First-principles data

Q: What does MACE-MPA-0 (machine-learned potential) give for Nb2VW3 (P4/mmm)?
A: The C44 is 54.40 GPa, the Poisson's ratio (Hill) is 0.367, the speed of sound (longitudinal, polycrystalline) is 5.323 km s⁻¹, the transverse wave speed c_T in a polycrystalline solid is 2.441 km s⁻¹ and the elastic-constant Debye temperature T_D is 322.8 K.

Q: What does SevenNet-0+D3(BJ) (machine-learned potential) give for CO2 (R-3m, #166)?
A: The C44 is 3.67 GPa and the Poisson's ratio (Hill) is 0.304.
As measured, CO2 (Pa-3) has a Poisson's ratio of 0.26 (80 K).

Task: estimate the AM05 result for rock-salt LaS (Fm-3m).
Answer: C44 23.93 GPa, Poisson's ratio (Hill) 0.288, speed of sound (longitudinal, polycrystalline) 5.051 km s⁻¹, transverse wave speed c_T in a polycrystalline solid 2.756 km s⁻¹ and elastic-constant Debye temperature T_D 313.6 K
As measured, LaS (Fm-3m) has a Debye temperature of 276 K (NaCl type, calorimetric, from specific heat at helium temperatures).

Q: What does EAM (force field) give for Ti2Co3Ag2 (R3m)?
A: The C44 is 43.99 GPa, the Poisson's ratio (Hill) is 0.345, the speed of sound (longitudinal, polycrystalline) is 5.078 km s⁻¹, the transverse wave speed c_T in a polycrystalline solid is 2.467 km s⁻¹ and the elastic-constant Debye temperature T_D is 336.1 K.

Task: estimate the PET-OMat-S (machine-learned potential) result for CaAu4In2Sn (R-3m, #166).
Answer: C44 6.56 GPa, Poisson's ratio (Hill) 0.439, speed of sound (longitudinal, polycrystalline) 2.510 km s⁻¹, transverse wave speed c_T in a polycrystalline solid 0.828 km s⁻¹ and elastic-constant Debye temperature T_D 99.85 K

Task: estimate the PBEsol result for Y4CPb2 (I4/mmm, #139).
Answer: C44 23.87 GPa, Poisson's ratio (Hill) 0.253, speed of sound (longitudinal, polycrystalline) 4.142 km s⁻¹, transverse wave speed c_T in a polycrystalline solid 2.384 km s⁻¹ and elastic-constant Debye temperature T_D 266.9 K

Task: estimate the PET-MAD-S 1.6 (machine-learned potential) result for ordered Hg0.6Zn0.4Se (R3m, #160).
Answer: C44 16.21 GPa, Poisson's ratio (Hill) 0.342, speed of sound (longitudinal, polycrystalline) 3.272 km s⁻¹, transverse wave speed c_T in a polycrystalline solid 1.604 km s⁻¹ and elastic-constant Debye temperature T_D 179.1 K

Q: What does PET-OMat-S (machine-learned potential) give for HoInSe2 (R-3m, #166)?
A: The C44 is 22.68 GPa, the Poisson's ratio (Hill) is 0.253, the speed of sound (longitudinal, polycrystalline) is 3.270 km s⁻¹, the transverse wave speed c_T in a polycrystalline solid is 1.880 km s⁻¹ and the elastic-constant Debye temperature T_D is 203.1 K.